Calculated properties

1. Sr2TaO4 [I4/mmm]: r2SCAN density ρ 6.84 g/cc, E_hull (compound itself excluded from the hull) 88 meV atom⁻¹, E_coh 6.32 eV/atom, density of states at the Fermi energy 0.26 per eV per atom
2. ScRh2In [Fm-3m]: r2SCAN enthalpy of formation -0.9 eV/atom
3. KTlPb [P4/nmm]: r2SCAN width of the hyperbolic energy window 0.66 eV, C*ab 11, lightness in CIE L*a*b* colour space 72, CIELAB a* -6, CIELAB b* -10, lowest principal plasma energy 1.06 eV
4. LuScIr2 [Fm-3m]: r2SCAN r2SCAN resistivity of a square wire of width 8 nm at room temperature 20.5 μΩ·cm
5. TiCl2 [P63/mmc], (0001) surface: r2SCAN+rVV10 valence band maximum below the vacuum level 4.5 eV
6. Si3B4O12 [C2]: r2SCAN+rVV10 pressure derivative of the average refractive index (dn/dP) 14.98 10⁻³ per GPa, highest photoelastic stress coefficient 6.10 per TPa, max. AOFM for longitudinal acoustic waves 9.84 10⁻¹⁵ s³/kg, largest Brillouin scattering figure of merit n⁷p²/ρv 171.7 10⁻⁹ m² s/kg
7. CsDySiS4 [P212121]: r2SCAN+rVV10 compression modulus 29 GPa
8. vanadium monoxide [R-3]: r2SCAN mean atomic volume 10 Å^3/atom; vs observed: VO (Fm-3m): volume 8.74 Å³/atom (diffraction)
9. CdZn2I6 [Pc], (110) surface: r2SCAN+rVV10 surface energy σ 0.1 J m-2
10. Cs2RbKHf2Mo2N8 [P2_1]: HSE06 mean atomic volume 20 Å^3/atom
11. PbSc3Te6 [C2/m]: r2SCAN density ρ 5.47 g/cc, E_hull (compound itself excluded from the hull) 49 meV atom⁻¹, E_coh 3.98 eV/atom, density of states at the Fermi energy 0.27 per eV per atom
12. Y3RhO [Pnma]: r2SCAN density ρ 6.29 g/cc, E_hull (compound itself excluded from the hull) 27 meV atom⁻¹, E_coh 5.80 eV/atom, density of states at the Fermi energy 0.80 per eV per atom
13. NaCaI3 [R-3]: r2SCAN r2SCAN phonon thermal conductivity in the a direction at room temperature from Boltzmann transport theory 0.58 W/m-K, κL along b at room temperature (r2SCAN, phonon BTE) 0.58 W/m-K, lattice thermal conductivity κL in the c direction at room temperature from the phonon BTE with the r2SCAN functional 0.53 W/m-K, κ-weighted median phonon MFP (r2SCAN, BTE, 300 K) 15.0 nm, Tr(κL)/3 of the isotopically pure material at room temperature (BTE, r2SCAN functional) 0.57 W/m-K, four-phonon contribution to the total scattering rate of heat-carrying phonons at room temperature (BTE, r2SCAN) 19.0 %
14. sodium cuprate(III) [C2/m], temperature: 300: Boltzmann equation in the hybrid HSE06 average lattice thermal conductivity at room temperature from the Boltzmann transport equation (HSE06) 16.67 W/m-K, smallest eigenvalue of κ_lat (HSE06, phonon BTE, T = 300 K) 4.15 W/m-K, κL,max/κL,min at room temperature (HSE06, BTE) 9.22, mean ratio of phonon linewidth to phonon frequency at room temperature from the Boltzmann equation with HSE06 force constants 2.16 %, relative coherence contribution to the lattice thermal conductivity at room temperature (BTE, HSE06) 1.62 %
15. V3SiC2 [P6_3/mmc]: r2SCAN compression modulus 237 GPa
16. Zr6In2N [Fm-3m]: r2SCAN (remark: the magnetic order is undecided) maximum local magnetic moment 0.06 μB, magnetic polarization J 0.06 T, absolute value of the spin polarization at EF 68 %, energy by which FM order is favored over the best competing order 3 meV per magnetic atom
17. YAlTeO6 [P312]: HSE06 total magnetic moment per atom 0.0 Bohr magnetons per atom
18. Ag4WO5 [I-4], (101) surface: r2SCAN+U surface energy σ 0.5 J m-2
19. NdLuF6 [Pmc21]: r2SCAN enthalpy of formation -4.4 eV/atom
20. Nb2V4O9 [P-1]: r2SCAN+U enthalpy of formation -2.6 eV/atom
21. CaLaInO2 [I4mm]: r2SCAN enthalpy of formation -2.4 eV/atom
22. SrTa2Si4O14 [Pc]: r2SCAN compression modulus 86 GPa
23. AgGaS2 [Pmc21]: r2SCAN density ρ 4.66 g/cc, E_hull (compound itself excluded from the hull) 17 meV atom⁻¹, E_coh 3.52 eV/atom; vs observed: AgGaS2 (chalcopyrite, I-42d): density 4.72 g/cm³ (X-ray)
24. LaSm2Th4N7 [P6_3/mmc]: r2SCAN mean atomic volume 17 Å^3/atom
25. Ca6Al4Sb7As [Pm], (100) surface: r2SCAN surface energy σ 0.6 J m-2
26. LuAuSi [F-43m], carriers: holes: a thermal average over PBEsol's bands (fitted to HSE06's, with spin-orbit coupling) hole conductivity effective mass (HSE06 bands) 0.312 m₀
27. Al5Ge3 [Cmcm]: r2SCAN compression modulus 75 GPa
28. RbTlAl2O4 [R3]: Boltzmann equation in r2SCAN wave-like tunneling fraction of the lattice thermal conductivity at room temperature calculated with r2SCAN 12 %, ratio of κL in the most conductive direction to that in the least conductive at room temperature (Boltzmann transport, r²SCAN) 1.35, lattice contribution to the thermal conductivity along the least conducting axis at room temperature, calculated by solving the BTE with the r²SCAN functional 2.86 W/m-K, mean fractional phonon linewidth ⟨Γ/ω⟩ at room temperature from r²SCAN 3.1 %, average lattice thermal conductivity at room temperature from the Boltzmann transport equation with r2SCAN 3.20 W/m-K
29. Bi2HfO4Se [P2_1/c]: r2SCAN+rVV10 electron density-of-states effective mass 0.28 m₀, hole DOS mass 3.60 m₀, smallest vertical gap to the next band up among states near the conduction band edge 0.22 eV, lightest principal electron mass 0.18 m₀, largest principal value of the conduction-band effective mass tensor 0.86 m₀, energy separation between the CBM and the opposite-spin conduction band edge 0.00 eV
30. MgPa2O6 [P-3m1]: HSE06 computed min. direct gap 4.69 eV, density ρ 8.69 g/cc, E_hull (compound itself excluded from the hull) 68 meV atom⁻¹
31. ZnGa2Te2Se2 [C2], (001) surface: r2SCAN+rVV10 surface energy σ 0.6 J m-2
32. PtS [P42/mmc], temperature: 300: Boltzmann equation in r2SCAN average lattice thermal conductivity at room temperature from the Boltzmann transport equation with r2SCAN 75.14 W/m-K, lattice contribution to the thermal conductivity along the least conducting axis at room temperature, calculated by solving the BTE with the r²SCAN functional 73.67 W/m-K, ratio of κL in the most conductive direction to that in the least conductive at room temperature (Boltzmann transport, r²SCAN) 1.03, mean fractional phonon linewidth ⟨Γ/ω⟩ at room temperature from r²SCAN 0.2 %, off-diagonal fraction κOD/κL at room temperature (BTE, r2SCAN) 0.09 %